{"compound": "perovskite RbMnF3", "space_group": "Pm-3m", "system": "+1% biaxial strain in the (001) plane", "method": "PBEsol", "cell volume per atom [Å³/atom]": 15.1}
{"compound": "AlGa2As3", "space_group": "Imm2", "system": "under biaxial strain of +4.5% in the (001) plane", "method": "GFN1-xTB (tight binding)", "cell volume per atom [Å³/atom]": 24.1}
{"compound": "WP2", "space_group": "Cmc21", "system": "-1.2% uniaxial strain along [100]", "method": "LDA", "cell volume per atom [Å³/atom]": 14.2, "lab value": "unstrained WP2 (Cmc21): volume 14.64 Å³/atom (diffraction)"}
{"compound": "AlRuLa2O6", "space_group": "P4/mmm", "method": "PBEsol", "cell volume per atom [Å³/atom]": 11.4}
{"compound": "zinc-blende NbN", "space_group": "F-43m", "method": "PW91", "cell volume per atom [Å³/atom]": 13.8, "lab value": "NbN (Fm-3m): volume 10.50 Å³/atom (diffraction)"}
{"compound": "RuIrNiSi6", "space_group": "Imm2", "method": "PBEsol", "cell volume per atom [Å³/atom]": 14.3}
{"compound": "TiHf2S6", "space_group": "P-3m1", "method": "rev-vdW-DF2", "cell volume per atom [Å³/atom]": 20.9}
{"compound": "Hf3Ti5Si8", "space_group": "Pm", "system": "+1% biaxial strain in the (001) plane", "method": "PET-MAD-S 1.6 (machine-learned potential)", "cell volume per atom [Å³/atom]": 15.9}
{"compound": "PbSnO3", "space_group": "P4mm", "method": "PET-OMat-S (machine-learned potential)", "cell volume per atom [Å³/atom]": 14.3, "lab value": "PbSnO3 (Fd-3m): volume 15.39 Å³/atom (diffraction)"}
{"compound": "MoReO6", "space_group": "P4/mbm", "method": "r2SCAN", "cell volume per atom [Å³/atom]": 13.3}
{"compound": "ZrSi", "space_group": "Cmmm", "method": "PBE", "cell volume per atom [Å³/atom]": 18.2, "lab value": "ZrSi (Cmcm): volume 17.49 Å³/atom (diffraction)"}
{"compound": "Al2AsSb", "space_group": "P4/mmm", "system": "at 2 GPa", "method": "LDA", "cell volume per atom [Å³/atom]": 19.8}
{"compound": "Pt2Ti2GeSi", "space_group": "P-4m2", "method": "PW91", "cell volume per atom [Å³/atom]": 17.6}
{"compound": "Eu2Os3Al10", "space_group": "P4/mbm", "method": "PBE+U", "cell volume per atom [Å³/atom]": 17.7}
{"compound": "HfZr2NbN4", "space_group": "Cmmm", "method": "PBEsol", "cell volume per atom [Å³/atom]": 11.4}
{"compound": "AlGa2P3", "space_group": "P3m1", "system": "under biaxial strain of +0.5% in the (11-20) plane", "method": "GFN1-xTB (tight binding)", "cell volume per atom [Å³/atom]": 22.3}